| formula | space group | measured | method | mean atomic volume [Å³/atom] |
|---|---|---|---|---|
| Li5BiO5 | P-1 | Li5BiO5 (Cm): volume = 10.52 Å³/atom (diffraction) | DFT (r2SCAN) | 10.5 |